PET-OMat-S (machine-learned potential) run on FeLaCN (No. 129), (100)-oriented surface, 5.4 Å film finished: surface energy = 1.53 J/m²
DFT-r2SCAN run on ordered TiTa₀.₅Nb₀.₅C₂ (No. 47), point defect P_{C} (next to 2 Ta and 4 Ti), 1 in 16 finished: density of states within about 0.4 eV of the Fermi level = 0.298 states/eV per atom
MS-PBEl run on černýite (SnCdCu₂S₄), point defect Ca_{Cu}, 1 in 8 (remark: doubtful: it includes the strain energy of another functional's geometry) finished: substitution energy = -2.28 eV
DFT-r2SCAN run on AlInZnZr (No. 47), point defect Li_{Zn}, 1 in 8 finished: substitution energy = -0.07 eV
DFT-HSE06 run on ZrAg₂Sr₂Se₄S (No. 8) finished: formation energy = -1.41 eV per atom
SevenNet-0 (machine-learned potential) run on In₃Ni₂ (No. 164) finished: volume = 18.1 Å³ per atom; vs experimental value: volume 17.65 Å³/atom (diffraction)
HSEsol+SOC run on BaO₃ (No. 41), (010)-oriented surface, 3.6 Å film finished: electron affinity = 1.27 eV
HSEsol run on Rb4BeP2, (11-20) film, about 9 Å thick (on the ordered crystal's own axes), with Sn for the outermost Be finished: theoretical band gap = 0.60 eV
DFT-PBEsol run on InMgSr₃ (No. 15), point defect Si_{In}, 1 in 6 finished: density of states within about 0.4 eV of the Fermi level = 0.713 states/eV per atom
DFT-r2SCAN run on HgCd₅Se₄Te₂ (No. 156), neutral point defect Oᵢ, 36-atom cell finished: largest shift of a host atom = 1.182 Å
SevenNet-l3i5 (machine-learned potential) run on InAl3P2Sb2 (P3m1) finished: bulk modulus = 58 GPa
LAK run on Pt₄Pd₂Mg₂B (No. 139) (remark: doubtful: it includes the strain energy of another functional's geometry) finished: energy of mixing from Mg2Pt6B and Mg2Pd6B in the Fm-3m structure = -31.16 meV/atom
HISS run on Mo₂TaCN₂ (No. 187), (112̄0)-oriented surface, 8.7 Å film finished: work function = 4.63 eV
DFT-r2SCAN run on Ti2NbAl3 (P-3m1), (11-20) surface, 6.8 Å film finished: density of states within about 0.2 eV of the Fermi level = 0.903 states/eV per atom
DFT-PBEsol run on NbTiC₂ (No. 123), (110)-oriented surface, 4.4 Å film finished: work function = 3.64 eV
r2SCAN+SOC run on SnAg₂Pd₉ (No. 123), neutral point defect V_{Pd} (site 3 of 4), 24-atom cell, from the pure elements (remark: doubtful: it includes the strain energy of another functional's geometry) finished: formation energy = 1.25 eV
revTPSS run on HfPtGe (P31m), neutral H interstitial, 27-atom cell finished: density of states within about 0.4 eV of the Fermi level = 0.339 states/eV per atom
HSEsol run on VTi₃CN₃ (No. 160), (112̄0)-oriented surface, 5.9 Å film finished: work function = 3.63 eV
CHGNet 0.3.0+D3(BJ) (machine-learned potential) run on ordered Cd₀.₂₅Zn₀.₇₅Te (No. 8), (010)-oriented surface, 8.7 Å film finished: surface energy = 0.28 J/m²
DFT-PBEsol run on AlSiO₃, thin film exposing the (101̄0) face, about 8 Å thick (on the ordered crystal's own axes) finished: lattice constant a = 4.727 Å, lattice constant b = 5.588 Å, mean distance to the nearest neighbour = 1.701 Å, height between the outermost atoms = 6.881 Å
HSEsol run on MoTaS₄ (No. 1) finished: density of states within about 0.4 eV of the Fermi level = 0.334 states/eV per atom
HSE03 run on In₃CuCa₃Si₂ (No. 189), (101̄0)-oriented surface, 18.7 Å film (remark: doubtful) finished: work function = 3.12 eV
DFT-PBEsol run on IrFe₅ (No. 65) finished: density of states within about 0.2 eV of the Fermi level = 0.924 states/eV per atom, spin polarisation near the Fermi level = 22.27 %, largest spin moment on one atom = 2.535 μB
DFT-r2SCAN run on ordered IrRhZnAl₀.₂₅In₀.₇₅ (No. 215) (remark: doubtful) finished: density of states within about 0.4 eV of the Fermi level = 0.313 states/eV per atom
optB88-vdW run on TaNb7As3P5 (C2), neutral P vacancy (site 3 of 3), 32-atom cell finished: theoretical gap between filled and empty levels = 0.000 eV
PBEsol+DMFT run on AuPtNb (No. 63), (001)-oriented surface, 4.6 Å film finished: largest lasting moment of a d shell in the paramagnet = 0.218 μB, largest instantaneous moment of a d shell = 1.764 μB, mass enhancement of the quasiparticles = 1.114
DFT-PBEsol run on PtCu2Al2 (P3m1), neutral Al vacancy (8-fold site), 30-atom cell, from the pure elements finished: formation energy = 2.05 eV
PET-OMat-S (machine-learned potential) run on BeHg6Te7 (R3), neutral Cu interstitial, 28-atom cell, from the pure elements finished: formation energy = 0.81 eV
DFT-r2SCAN run on MnCa₂N₃ (No. 2), (001)-oriented surface, 5.8 Å film finished: largest spin moment on one atom = 0.762 μB
DFT-PBEsol run on NiRu₂Sc₃ (No. 123), (110)-oriented surface, 9.0 Å film finished: surface energy = 2.03 J/m²
r2SCAN-L run on Ca5InGa2 (Fmmm), neutral In interstitial, 32-atom cell finished: density of states within about 0.4 eV of the Fermi level = 0.706 states/eV per atom
DFT-r2SCAN run on Nb2Ru (Fmmm) finished: shear modulus (Hill average) = 65.09 GPa, Young's modulus (Hill average) = 178.2 GPa, Poisson's ratio (Hill average) = 0.369, longitudinal speed of sound in a polycrystal = 5.712 km/s, transverse speed of sound in a polycrystal = 2.603 km/s, elastic Debye temperature = 342.9 K